Simulation summary

formula & symmetry & theory & remark & result & expt. \\
\hline
orthorhombic Pb₂MnWO₆ (lead manganese tungstate) & Pnma & r2SCAN+U & - & mean Bader charge (Pb) 1.41 e; mean Bader charge (Mn) 1.59 e; mean Bader charge (W) 3.14 e; mean Bader charge (O) -1.26 e & - \\
tetragonal ScZr₈ & I4/mmm & r2SCAN meta-GGA & - & nearest neighbours (Zr–Zr) 3.20 Å; nearest neighbours (Sc–Zr) 3.21 Å & - \\
trigonal CaPd₃Cu₈ & P3m1 & r2SCAN meta-GGA & - & interband ε2 (3 eV) 11; interband ε2 (5 eV) 5.6 & - \\
tetragonal Sr₂PdCu₃Sn₄ & P-4m2 & r2SCAN meta-GGA & - & volume 22.5 Å³/atom & - \\
BiCu2Cl6 & C2 & r2SCAN+U+rVV10 & - & energy above hull 56 meV/atom; density 4.12 g/cm³; formation energy with spin-orbit coupling -0.816 eV/atom & - \\
tetragonal VCo₂Rh & P4/mmm & r2SCAN meta-GGA & - & bulk modulus 207 GPa & - \\
triclinic FrSnSe₂S & P-1 & r2SCAN+rVV10 & - & mean Bader basin volume (Fr) 42.5 Å³; mean Bader basin volume (Sn) 18.1 Å³; mean Bader basin volume (Se) 35.6 Å³; mean Bader basin volume (S) 32.1 Å³ & - \\
tetragonal Nb₅W₄Al & P4/mmm & r2SCAN meta-GGA & - & width of hyperbolic range 0.00 eV; mean interband ε2 from 800 to 2500 nm 61 & - \\
orthorhombic RuIr₃Si₂ & Pmc2₁ & r2SCAN meta-GGA & - & mean Bader charge (Ru) -0.20 e; mean Bader charge (Ir) -0.85 e; mean Bader charge (Si) 1.38 e & - \\
trigonal La₃CuAl₂O₉ & P-3m1 & r2SCAN meta-GGA & - & distance to the next valence band of its spin 0.17 eV & - \\
monoclinic Sr₂RhSn₂ & C2/m & r2SCAN meta-GGA & metallic, and in good metals electrons carry most of the heat & bulk over shear modulus 2.32; longitudinal sound speed 3.58 km/s; transverse sound speed 1.87 km/s; mean sound speed 2.09 km/s; Debye temperature 204 K; minimum lattice thermal conductivity 0.43 W/(m K) & - \\
monoclinic RbKAs₂S₄ & C2 & r2SCAN+rVV10 shifted to the HSE06 gap & - & refractive index at 589 nm (along b) 2.04; refractive index at 589 nm (at 12° from a) 2.33; refractive index at 589 nm (at 17° from c) 3.19 & - \\
CoMn2N2 & I4/mmm & r2SCAN meta-GGA & - & net moment 0.00 μB/atom & - \\
cubic YMgAgIn & F-43m & r2SCAN meta-GGA & - & states at the Fermi level per eV per atom of its element (Y 4d) 0.61; states at the Fermi level per eV per atom of its element (Ag 4d) 0.036; states at the Fermi level per eV per atom of its element (In 5s) 0.011; states at the Fermi level per eV per atom of its element (In 5p) 0.33 & - \\
tetragonal Sc₅GeTe₄ & I4/m & r2SCAN meta-GGA & - & elastic constant (C11) 122 GPa; elastic constant (C12) 38.3 GPa; elastic constant (C13) 26.2 GPa; elastic constant (C33) 162 GPa; elastic constant (C44) 29.3 GPa; elastic constant (C66) 32.9 GPa & - \\
rhombohedral Bi₂MnTe₄ (manganese bismuth telluride) & R-3m & r2SCAN+rVV10 & - & mean Bader charge (Bi) 0.77 e; mean Bader charge (Mn) 1.01 e; mean Bader charge (Te) -0.64 e & - \\
monoclinic Ba₆Rh₂AsI₃ & C2/m & r2SCAN+rVV10 & - & electron density of states mass 2.8 m_e; effective density of conduction states at 300 K 1.1e+20 per cm³; distance to the next conduction band 0.35 eV; hole mass 3.5 m_e; hole density of states mass 4.7 m_e; effective density of valence states at 300 K 2.6e+20 per cm³ & - \\
C14H12O4S & Cc & r2SCAN+rVV10 & - & distance to the next valence band 0.00 eV & - \\
YScCr2O6 & R3 & r2SCAN+U & - & mean Bader basin volume (Y) 12.3 Å³; mean Bader basin volume (Sc) 8.8 Å³; mean Bader basin volume (Cr) 7.7 Å³; mean Bader basin volume (O) 12.2 Å³ & - \\
tetragonal LaAgOS (lanthanum silver oxysulfide) & P4/nmm & r2SCAN meta-GGA & - & electron mass (in the ab plane) 0.38 m_e; electron mass (along c) 0.49 m_e & - \\
monoclinic Hf₂IrGa & P2₁/m & r2SCAN meta-GGA & - & unscreened plasma energy of free electrons 2.46 eV; least unscreened plasma energy over polarisations 1.92 eV; lowest plasmon 15.81 eV; sunlight absorbed by an opaque piece 47 %; daylight through a 10 nm film 24 %; width of hyperbolic range 0.00 eV & - \\
orthorhombic KAs & P2₁2₁2₁ & r2SCAN+rVV10 & - & hole mass (along a) 0.45 m_e; hole mass (along c) 2.5 m_e; hole mass (along b) 3.9 m_e & - \\
hexagonal ScS (scandium monosulfide) & P6₃/mmc & r2SCAN meta-GGA & - & volume 17.9 Å³/atom & ScS (Fm-3m): volume = 17.23 Å³/atom (diffraction) \\
rhombohedral Cs₂CeW₃O₁₂ & R-3m & r2SCAN shifted to the HSE06 gap & - & refractive index at 589 nm (across c) 2.21; refractive index at 589 nm (along c) 2.32 & - \\